Computed values

[DFT (PBEsol)] In2N3Ti5 (#166), (10-11) surface plane: surface energy per unit area = 1.82 J/m^2
[DFT (r2SCAN)] AlLiSe4Zn2 (#121): ρ = 4.37 g/cm^3, decomposition energy (negative if stable) = 6 meV atom⁻¹, cohesive energy (E_coh) = 3.33 eV/atom
[DFT (PBEsol)] Sn3Sr5 (#140): net magnetic moment μ = 0.00 Bohr magnetons per atom
[DFT (r2SCAN)] Ru2Ir (Cmcm), (130) surface: surface energy per unit area = 3.13 J/m^2
[r2SCAN+rVV10] Ti2TcOs (Fm-3m), (311) surface: surface energy per unit area = 3.47 J/m^2
[r2SCANh] Ag16HgSe32Si8Zn7 (#82): formation energy = -0.50 eV/atom
[r2SCAN+rVV10] Cu2In2S5Zn (#20), (510) surface plane: surface energy per unit area = 0.74 J/m^2
[DFT (r2SCAN)] cesium dithionate (#186): compression modulus = 15 GPa [observed: Cs2S2O6 (hexagonal): bulk modulus 14.97 GPa (293 K, adiabatic, Hill average of single-crystal constants, optical)]
[DD-RSH-CAM with spin-orbit coupling] CdCuGaS3 (#122): theoretical bandgap difference (lowest direct − fundamental, DD-RSH-CAM) = 0.00 eV
[DFT (r2SCAN)] Li3LaAs2 (P-3m1), (0001) surface: surface energy per unit area = 0.58 J/m^2
[hybrid DFT (HSE06)] Cd4S3Te (#121): theoretical direct gap E_g^dir = 1.79 eV, theoretical electronic band gap E_g with SOC included = 1.66 eV
[DFT (r2SCAN)] Heusler Pd2SnTb, (331) surface plane: surface energy per unit area = 1.19 J/m^2
[HSE06, as a correction to r2SCAN+rVV10] CsGdHgTe3 (#63), (100) surface plane, atoms: as cut, against: InP (remark: a learned potential puts a cut that couldn't be used 0.06 J/m² lower): HSE06 depth of the valence band maximum below the vacuum level = 4.58 eV, EA (HSE06) = 2.84 eV
[DFT (r2SCAN)] Ge3NiSr2 (#69): volume = 23.6 Å³ per atom
[DFT (r2SCAN)] Al2BaO8Ti2 (#15), (010) surface plane: surface energy per unit area = 1.05 J/m^2
[DFT (r2SCAN)] B2Pd13 (#2), (101) surface plane: work function Φ = 4.59 eV
[r2SCANh] spinel S4Sc2Zn: theoretical direct gap E_g^dir = 1.56 eV, ρ = 3.26 g/cm^3, decomposition energy (negative if stable) = 0 meV atom⁻¹ [observed: band gap 2.07 eV (powder, diffuse reflectance)]
[DD-RSH-CAM with spin-orbit coupling] B2Cu2SSe3 (#5): theoretical electronic band gap = 2.60 eV
[DFT (r2SCAN)] As2STe2 (#166), (0001) surface plane, against: water: ionization potential (semilocal DFT) = 4.92 eV, CBM depth below vacuum (semi-local functional) = 4.11 eV
[DFT (r2SCAN)] GaGe3LaRh6 (#187): rms electron velocity at the Fermi level = 3.65 10⁵ m/s, unscreened plasma frequency along a = 2.66 eV, plasma frequency along the b axis = 2.66 eV, Drude plasma frequency for E ∥ c = 3.48 eV
[DFT (r2SCAN)] Dy4Se3 (#166), (01-18) surface plane (remark: on (01−18), with the saddle 0.13 eV below the gas): dissociative adsorption barrier of gas-phase H2 (r2SCAN) = 0 eV
[DFT (r2SCAN)] silver bismuth tetraiodide (#74): separation ΔE between the top valence band and the next lower band at the hole band edge = 0.03 eV
[DFT (r2SCAN)] Ca24O36ReRu5 (#147): ρ = 4.41 g/cm^3, decomposition energy (negative if stable) = 41 meV atom⁻¹, cohesive energy (E_coh) = 5.60 eV/atom
[r2SCAN+rVV10] Cd2MgSTe2 (#44): shear modulus of elasticity = 15 GPa, tensile modulus = 40 GPa
[optB86b-vdW] CuN2Sr2 (#139) (remark: the magnetic order is undecided): net magnetic moment μ = 0.00 Bohr magnetons per atom
[r2SCAN+D4] I2Sc2Te (#166), (0001) surface plane: surface energy per unit area = 0.09 J/m^2
[the study of doping limits (r2SCAN+rVV10, against HSE06's band edges)] AlCuHg2Te4 (#82): p-type dopability limit above the valence band edge = 0.04 eV, n-type pinning energy below the CBM = 0.35 eV
[DFT (PBEsol)] C4OsSc3 (#71): formation energy = -0.51 eV/atom
[DFT (r2SCAN)] BHfN5Zr5 (#12), no spin: ρ = 8.00 g/cm^3, cohesive energy (E_coh) = 7.16 eV/atom, D(E_F) = 0.289 per eV per atom
[DFT (r2SCAN)] As3Ca2Pt7Sc (#119), (001) surface plane: surface energy per unit area = 1.07 J/m^2
[DFT (r2SCAN)] Fe3SiZr2 (#194), (20-21) surface plane: surface energy per unit area = 2.38 J/m^2
[derived from HSE06, and from the study of doping limits (r2SCAN+rVV10, against HSE06's band edges)] AlGeLiS4 (#82): Fermi energy range ΔE_F between the two doping limits = 1.36 eV